First-principles data

Task: estimate the PET-OMat-S (machine-learned potential) result for Ba2FeMoSe6 (No. 87).
Answer: bulk modulus 41 GPa

Task: estimate the DFT (PBEsol) result for CSiO4 (No. 20).
Answer: mean electron effective mass 0.57 electron masses

Task: estimate the r2SCAN+rVV10 result for cubic cadmium(II) sulfide (No. 216).
Answer: bulk modulus 63 GPa
Measurements on CdS (P63mc) find a bulk modulus of 64.3 GPa.

Q: What does WC give for molybdenum?
A: The elastic constant C44 is 105.8 GPa, the Poisson's ratio (Hill average) is 0.305, the longitudinal speed of sound in a polycrystal is 6.521 km/s, the transverse speed of sound in a polycrystal is 3.455 km/s and the elastic Debye temperature is 462.0 K.
As measured, Mo (Im-3m) has a C44 of 110 GPa (single crystal, 293 K, ultrasonic), a Poisson's ratio of 0.293 (fiber), a longitudinal speed of sound of 6.25 km/s (polycrystal, 295 K), a transverse speed of sound of 3.35 km/s (polycrystal, 295 K) and a Debye temperature of 460 K (calorimetric, low-temperature specific heat).

Q: What does DFT-LDA give for CaBi3 (No. 221) (cell parameters taken from BaBi3) (remark: doubtful)?
A: The density of states within about 0.2 eV of the Fermi level is 0.476 states/eV per atom and the mean Fermi velocity is 9.279 10⁵ m/s.

Q: What does PET-OMat-S (machine-learned potential) give for WMo3Ru12 (No. 25)?
A: The bulk modulus is 251 GPa.

Q: What does DFT-LDA give for Al3NAsSb (P3m1) (remark: doubtful: the cell is unstable against strain in DFT)?
A: The bulk modulus is 71 GPa.

Q: What does MACE-MPA-0 (machine-learned potential) give for Pt4AgCuIn2 (No. 123) (-4.5% uniaxial deformation along [110], cell otherwise fixed)?
A: The energy relative to the unstrained cell is 30.77 meV/atom and the uniaxial stress, positive in tension is -14.54 GPa.

Q: What does DFT-LDA give for Bi5SbSe4Te5 (Cm)?
A: The computed smallest direct gap is 0.155 eV.

Task: estimate the GLLB-SC result for Sn2TiGeS4Se4 (No. 5).
Answer: computed band gap 2.1 eV

Q: What does optB88-vdW give for tin carbide (No. 216) (cell parameters taken from TiC)?
A: The bulk modulus is 293 GPa.

Q: What does DFT (PBEsol) give for PdPtGe2 (No. 25) (cell parameters taken from PdNiGe2)?
A: The mean distance to the nearest neighbour is 2.514 Å and the mean distance from the Pt site to its 10 nearest neighbours is 2.663 Å.